Calculated properties

Q: What does PBE+D3(BJ) give for monoclinic I₆PbSi in C2, No. 5?
A: The theoretical band-gap energy is 0.6 eV.

Task: estimate the GGA-PBEsol result for a sheet of WMoS3Se (remark: doubtful).
Answer: VBM depth below vacuum 5.9 eV

Task: estimate the GGA-PBE result for tetragonal AgAl₂NiRu in I4mm, No. 107.
Answer: heat of formation -0.2 eV/atom

Q: What does r²SCAN give for fcc Fe in Fm-3m (remark: not the ground state)?
A: The DOS(EF) is 0.760 states/eV per atom, the mean Fermi speed is 4.624 10⁵ m/s, the spin polarization P close to the Fermi level is -66.15 % and the highest spin magnetic moment among all atomic sites is 2.923 Bohr magnetons.
Measurements on it find an ordered moment of 0.7 μB (γ (fcc), for Fe, approximate, metastable γ-Fe at low temperature).

Q: What does GGA-PBEsol give for SnGeO4 in P-421m?
A: The hole conductivity effective mass (directional harmonic mean) is 1.426 m0, the Hill shear modulus is 105.1 GPa, the Hill-averaged Young's modulus is 269.3 GPa, the elastic tensor component C11 is 253.6 GPa and the elastic tensor component C12 is 162.6 GPa.

Q: What does GGA-PBEsol give for Fe3Co2Ni in P4/mmm (-3.6% biaxial strain in the (001) plane)?
A: The strain perpendicular to the (001) plane is 7.711 %.

Q: What does SevenNet-0 (machine-learned potential) give for hexagonal BO₃PPb₃ in P6₃/mmc, No. 194?
A: The heat of formation is -1.1 eV/atom.

Q: What does GGA-PBE give for rhombohedral HfMnO₃ in R3c, No. 161 ((0001)-plane biaxial strain: +1.5%, cell clamped out of plane)?
A: The highest spin magnetic moment among all atomic sites is 4.400 Bohr magnetons and the mean biaxial stress (tension positive) is 5.957 GPa.

Task: estimate the rVV10 result for orthorhombic AlB₂Ga₂N₅ in Imm2, No. 44 (-2.4% (001) biaxial strain).
Answer: theoretical minimum direct band gap 3.133 eV

Q: What does PET-OMAD-S (machine-learned potential) give for rhombohedral C₂TaV in R-3m, No. 166 (+3% (10-10) biaxial strain)?
A: The cell volume per atom is 10 Å³/atom.

Task: estimate the GGA-PBE result for orthorhombic Ag₂F₅LiNa₂ in Imm2, No. 44 (under 12 GPa pressure).
Answer: distance from F to its farthest first-shell neighbor 2.391 Å and volume change -15.13 %

Q: What does PET-MAD-S 1.6+D3(BJ) (machine-learned potential) give for trigonal Al₃GaIn₂N₆ in P31c, No. 159?
A: The compression modulus is 188 GPa.

Q: What does PW91 give for In3P2As in Imm2?
A: The cell volume per atom is 28 Å³/atom.

Task: estimate the rev-vdW-DF2 result for trigonal N₄NbTa₂V in P3m1, No. 156.
Answer: density of states within about 0.2 eV of the Fermi energy 0.364 states/eV per atom

Task: estimate the GGA-PBE result for trigonal Ge₇Pb₅ in P3, No. 143 (at the lattice parameters of Sn₅Ge₇).
Answer: density of states within about 0.4 eV of the Fermi energy 0.250 states/eV per atom

Q: What does optB86b-vdW give for orthorhombic B₃N₄Sb in Imm2, No. 44 (under 3 GPa pressure)?
A: The density of states within about 0.2 eV of the Fermi energy is 0.210 states/eV per atom.

Q: What does LAK give for monoclinic Cd₄SSe₂Te in Pm, No. 6 (remark: doubtful: it includes the strain energy of another functional's geometry)?
A: The heat of formation is -0.8 eV/atom.

Q: What does r2SCAN+rVV10+SOC give for rosiaite (lead metaantimonate) (+1.6% (10-10) biaxial strain)?
A: The electron band mass is 0.40 m0.

Q: What does HSE06@PBE give for gamma-gallium selenide (-3% (0001) biaxial strain)?
A: The theoretical minimum direct band gap is 2.288 eV.
As measured, unstrained GaSe (R3m) has a band gap of 2.0 eV.

Task: estimate the r²SCAN result for cubic NbO₃Pb in Pm-3m, No. 221.
Answer: cell volume per atom 13 Å³/atom

Q: What does SCAN give for Li2MnV3O8 in P63mc?
A: The total magnetic moment per atom is 0.6 μ_B/atom.

Q: What does PET-OMAD-S+D3(BJ) (machine-learned potential) give for monoclinic ordered Hf₀.₅Zr₀.₅Cl₄ in P2, No. 3?
A: The lowest ω_opt(Γ) (< 0 if imaginary) is 43.39 cm^-1.

Q: What does MACE-MPA-0 (machine-learned potential) give for LuMg2 in Fd-3m (remark: without LO-TO splitting)?
A: The highest-frequency Γ mode without LO–TO splitting is 304 cm^-1.

Q: What does HSE give for tetragonal N₃Sc₂Y in P4/mmm, No. 123 (+1.5% (100) biaxial strain)?
A: The theoretical band-gap energy is 0.8 eV.